Calculated properties

GeSn3Si2N8 (Pm) by PBEsol → lattice constant a 8.286 Å, lattice constant b 3.180 Å, lattice constant c 8.369 Å, density 5.166 g/cm³, mean distance to the nearest neighbour 1.838 Å, β of the conventional cell 119.5 °
InAgRb2Br6 (Fm-3m, No. 225) by PBEsol → lattice constant a 10.86 Å, density 4.530 g/cm³, mean distance to the nearest neighbour 2.921 Å, mean distance from Br to its 2 nearest neighbours 2.714 Å
MoWGeSi3 (P4mm, No. 99) by PBEsol → lattice constant a 3.225 Å, lattice constant c 7.924 Å
spinel AlCo2O4 by PBE → lattice constant a 8.251 Å, density 4.939 g/cm³, mean distance to the nearest neighbour 1.872 Å, mean distance from Al to its 4 nearest neighbours 1.798 Å
orthorhombic barium disilicide by PBE → lattice constant a 9.089 Å, lattice constant b 6.742 Å, lattice constant c 11.57 Å [experiment: a = 8.92, b = 6.75, c = 11.57 Å (diffraction, on the paper's own axes)]
CoNi3Al4 (Fmmm), Cd substituting for Al (site 1 of 3), 6.25% Cd by PBE → lattice constant a 5.776 Å, lattice constant b 8.226 Å, lattice constant c 16.47 Å, mean distance from the doped site to its 8 nearest neighbours 2.620 Å, change in volume per atom 1.924 %
Ga4PN3 (P-43m, No. 215) by PBE → lattice constant a 4.799 Å
SnGeSi10 (Cm, No. 8), phosphorus on the silicon site (PSi) (site 8 of 10), 5% P doping by r²SCAN → lattice constant a 14.47 Å, lattice constant b 3.952 Å, lattice constant c 9.256 Å, mean distance from the doped site to its 4 nearest neighbours 2.347 Å, change in volume per atom -0.759 %